DFT results

Within r2SCAN, Au₃Sr₂Ge in R3̄m is found to have an average volume per atom of 22.7 Å³/atom.
Within r2SCAN, VSrP₂O₈ in C2/m is found to have an average volume per atom of 12.7 Å³/atom.
Al₂PSb in P3m1 ([112̄0] axis strained uniaxially by +1.5%) was studied in TM, where its average volume per atom equals 24.5 Å³/atom.
Within PBEsol, PbSe₂ in I4/mcm (biaxially strained by +0.75% in the (001) plane) is found to have an average volume per atom of 26.3 Å³/atom.
Y2HfN3 in I4/mmm was studied in HSE06, where its average volume per atom equals 13.4 Å³/atom.
In experiments on unstrained ZrCo2 (Fd-3m), the volume is 13.89 Å³/atom (diffraction). Within EAM (force field), C15 ZrCo2 in Fd-3m (-1.6% uniaxial strain along [001]) is found to have an average volume per atom of 13.8 Å³/atom.
InGaPBi in P3m1 was studied in HSE06, where its average volume per atom equals 28.5 Å³/atom.
Cd₂SrSi₂ in I4/mmm was studied in PBEsol, where its average volume per atom equals 21.8 Å³/atom.
In experiments on HgO (Imm2), the volume is 16.13 Å³/atom (diffraction). Within HSE06, rock-salt HgO in Fm-3m is found to have an average volume per atom of 14.2 Å³/atom.
Within r²SCAN+SOC, GeSiCSn in Cc (at 5 GPa) is found to have an average volume per atom of 17.1 Å³/atom.
Zr2S4Br3Cl in P1 was studied in vdW-DF-C09, where its average volume per atom equals 24.8 Å³/atom.
When Al2ZnO4 (Fd-3m) is measured, the volume is 9.46 Å³/atom (diffraction). Al₂ZnO₄ spinel in Fd3̄m was studied in SCAN+rVV10, where its average volume per atom equals 9.3 Å³/atom.
Within PET-OMAD-S (machine-learned potential), AlPd₂Ta in Cmmm is found to have an average volume per atom of 14.9 Å³/atom.
Within HISS, GaAl3N2Bi2 in Cmm2 is found to have an average volume per atom of 19.7 Å³/atom.
Within r2SCAN, Sr₄As₂HBr in R3̄m is found to have an average volume per atom of 30.3 Å³/atom.
Within r²SCAN+D3(BJ), AlKTe₂ in I4/mcm is found to have an average volume per atom of 31.7 Å³/atom.
TiZrHf₂O₈ in Cmm2 was studied in HSE06, where its average volume per atom equals 12.0 Å³/atom.
Within PET-MAD-S 1.6 (machine-learned potential), MoZn₃O₆ in R3 (biaxially strained by -1% in the (0001) plane) is found to have an average volume per atom of 10.6 Å³/atom.
Within PET-MAD-S 1.6 (machine-learned potential), AlW₂C in P6₃/mmc (biaxially strained by -0.75% in the (101̄0) plane) is found to have an average volume per atom of 13.1 Å³/atom.
CuCa in Pm3̄m was studied in HSE06, where its average volume per atom equals 23.5 Å³/atom.
Within PBEsol, InAg₂TlCl₆ in R3̄ is found to have an average volume per atom of 28.2 Å³/atom.
Within rigid-ion Morse (force field), TiSi3O8 in Cmmm is found to have an average volume per atom of 8.9 Å³/atom.
Within PET-OMAD-S (machine-learned potential), In₄NP₂As in Amm2 is found to have an average volume per atom of 23.3 Å³/atom.
Within PBEsol, CaNiSe2 in Cmcm is found to have an average volume per atom of 21.8 Å³/atom.
SnMnNa₂STe₃ in Cm was studied in r2SCAN, where its average volume per atom equals 32.1 Å³/atom.
Within PBEsol, YLa₃Se₆ in P3m1 is found to have an average volume per atom of 28.0 Å³/atom.
When Au2GdSi2 (I4/mmm) is measured, the volume is 18.30 Å³/atom (diffraction). Within PBEsol, Au₂GdSi₂ in I4/mmm is found to have an average volume per atom of 18.1 Å³/atom.
Within HSE06, SnPb3Ge4 in P3m1 is found to have an average volume per atom of 30.9 Å³/atom.
RbKTl2BrCl3 in Pm was studied in LDA, where its average volume per atom equals 31.1 Å³/atom.
Within HISS+SOC, WMoRuNi in Pmm2 is found to have an average volume per atom of 13.6 Å³/atom.
Within GFN1-xTB (tight binding), SiGe3 in R3m (+3% biaxial strain in the (0001) plane) is found to have an average volume per atom of 24.7 Å³/atom.
ZrCo₂Si₂ in Fmmm was studied in TM, where its average volume per atom equals 13.2 Å³/atom.